First-principles data

When a (0001)-oriented surface of F3Y [P-3c1] (film 6.9 angstroms in thickness) is calculated with r2SCAN+SOC, the surface energy is 0.64 J/m².
We ran r²SCAN on the (10-10) surface of MgZn2O3 [P-3m1] (5.2 Å film) and found that its ionization potential is 5.12 eV.
When a neutral tin monovacancy (V_{Sn}) (9-fold site) in Ni5Sn5Ta4 [I-4] (28-atom supercell, referenced to the pure elements) is calculated with PET-OMat-S (machine-learned potential), the formation energy is 4.05 eV.
We ran GGA-PBEsol on PtRuTa2 [I4/mmm] and found that its bulk modulus is 272 GPa.
We ran PET-OMat-S (machine-learned potential) on Fe2MnNi [P4mm] and found that its lowest optical phonon at the zone centre (negative if imaginary) is 152.9 cm⁻¹.
We ran r2SCAN+SOC on a neutral tantalum monovacancy (V_{Ta}) in ordered Ta0.5Nb0.5Ru3 [I4/mmm] (32-atom supercell, referenced to the pure elements) (remark: doubtful: it includes the strain energy of another functional's geometry) and found that its formation energy is 4.53 eV.
We ran r2SCAN+SOC on the (10-10) surface of MgLaPd [P-62m] (6.6 Å film) and found that its work function is 2.69 eV.
We ran HISS on a (11-20)-oriented surface of CGe3Si3Sn [R3m] (film 7.6 angstroms in thickness) and found that its calculated band gap is 0.44 eV.
We ran GGA-PBEsol on a (11-20)-oriented surface of N2PSnTi4 [P-6m2] (film 7.8 angstroms in thickness) and found that its work function is 3.70 eV.
We ran r²SCAN on gallium incorporated on the zinc sublattice (Ga_{Zn}) (site 6 of 6) in ordered Cd0.25Zn0.75S0.5Te0.5 [Cm] (site fraction 1/12) and found that its lattice constant a is 28.18 Å, its lattice constant b is 4.160 Å, its lattice constant c is 7.264 Å, its mean distance from the doped site to its 4 nearest neighbours is 2.637 Å and its change in volume per atom is 1.195 %.
When famatinite Cu3S4Sb is calculated with GGA-PBEsol, the lattice constant a is 5.342 Å and the lattice constant c is 10.65 Å. Experiment gives Cu3S4Sb (I-42m) a = 5.38 Å (298 K).
We ran revPBE0 on ordered Rb0.5Cs0.5Au2As [F222] (remark: doubtful) and found that its refractive index at 589 nm is 3.445.
We ran r²SCAN on a neutral hydrogen monovacancy (V_{H}) in ClCsHRb [R3m] (28-site supercell) and found that its calculated widest gap near the Fermi level is 2.475 eV and its calculated gap between filled and empty levels is 0.932 eV.
We ran GGA-PBEsol on ordered ZnSi0.75Ge0.25O3 [Cm] (remark: doubtful) and found that its hole mass (harmonic mean over directions) is 3.766 m_e.
We ran rMS-RPBEl on In3Se4 [Fd-3m] and found that its volume is 28.5 Å³ per atom.
We ran MS0 on calcium incorporated on the strontium sublattice (Ca_{Sr}) in Ni4Sb4Sr3 [I-42m] (site fraction 1/9) and found that its density of states within about 0.4 eV of the Fermi level is 0.574 states/eV per atom.
When neutral antisite platinum on the palladium sublattice (Pt_{Pd}) in Al2MnPdPt2Ti2 [P-4m2] (32-site supercell) is calculated with PBEsol+DMFT, the largest lasting moment of a d shell in the paramagnet is 0.464 μB and the largest instantaneous moment of a d shell is 1.948 μB.
When low-temperature orthorhombic La2NiO4 is calculated with PBEsol+U, the largest spin moment on one atom is 1.760 μB. As measured, it has an ordered moment of 1.7 μB (for Ni, roughly, by neutron diffraction).
We ran HISS on a (001) film of FeCoNi (about 11 Å thick (on the ordered crystal's own axes), with Al for the outermost Fe) (remark: doubtful: the cells may be in different spin or electronic states, so their differences needn't come from the stated change) and found that its density of states within about 0.2 eV of the Fermi level is 0.196 states/eV per atom and its spin polarisation near the Fermi level is 37.94 %.
When a neutral Al interstitial in Ti2Al5 [I4/mmm] (35-atom cell) is calculated with r²SCAN, the largest shift of a host atom is 1.012 Å.
When a neutral arsenic monovacancy (V_{As}) (site 2 of 2) in As2O8ScY [I-4m2] (36-site supercell) is calculated with GGA-PBEsol, the calculated widest gap near the Fermi level is 1.673 eV and the calculated gap between filled and empty levels is 0.216 eV.
When Fe4Mn3 [I4mm] is calculated with SevenNet-l3i5 (machine-learned potential), the volume is 11.3 Å³ per atom.
When a (100)-oriented surface of F2H3K5 [C2/m] (film 11.1 angstroms in thickness) is calculated with HSE, the calculated smallest direct gap is 2.875 eV.
When a (10-10)-oriented surface of Be2Re [P6_3/mmc] (film 3.8 angstroms in thickness) is calculated with GGA-PBEsol, the work function is 4.78 eV.
When a (110)-oriented surface of ordered AlP0.5Sb0.5 [I-42d] (film 6.2 angstroms in thickness) is calculated with HSE, the ionization potential is 5.55 eV.
When selenium incorporated on the tellurium sublattice (Se_{Te}) (next to 3 Hg and 1 Mg) in Hg2MgSTe2 [Cm] (site fraction 1/12) is calculated with MACE-MPA-0 (machine-learned potential), the substitution energy is -0.16 eV.
We ran LDA on the (001) surface of Ta3Nb2C5 [Immm] (15.7 Å film) and found that its work function is 4.07 eV.
We ran GGA-PBEsol on Al5Fe2Ti [I4/mmm] (remark: doubtful: it relaxed to a cell whose proportions differ from the given one's by over 8%) and found that its transverse speed of sound in a polycrystal is 4.025 km/s and its elastic Debye temperature is 557.6 K.
We ran r²SCAN on a neutral gallium monovacancy (V_{Ga}) in Fe4Ga2Ni [R-3m] (28-atom supercell, referenced to the pure elements) and found that its formation energy is 2.27 eV.
We ran GGA-PBEsol on a neutral platinum monovacancy (v_{Pt}) (site 1 of 4) in Pt9V2Zn [P4/mmm] (48-atom supercell, referenced to the pure elements) and found that its formation energy is 1.50 eV.
When the (110) surface of Hf2RhAu3 [P4mm] (9.8 Å film) is calculated with r²SCAN, the density of states within about 0.2 eV of the Fermi level is 0.433 states/eV per atom.
We ran r²SCAN on a neutral titanium monovacancy (V_{Ti}) in Ba3HfO9Ti2 [P-3m1] (30-atom supercell, referenced to the pure elements) and found that its formation energy is 16.10 eV.